crystal	space group	system	functional	volume [Å³ per atom]	experiment
C10H4N2S2	P-1, No. 2	at 2 GPa	r2SCAN+D3(BJ)	11	C10H4N2S2 (P-1) at ambient pressure: volume = 12.78 Å³/atom (173 K, diffraction)
Mg2NiCd	Fm-3m, No. 225	-	r2SCAN-L	17	-
Ca8Mg5Zn	Cmmm	at 2 GPa	r2SCAN	30	-
IrCo4Ni	P3m1	-	MACE-MPA-0 (machine-learned potential)	12	-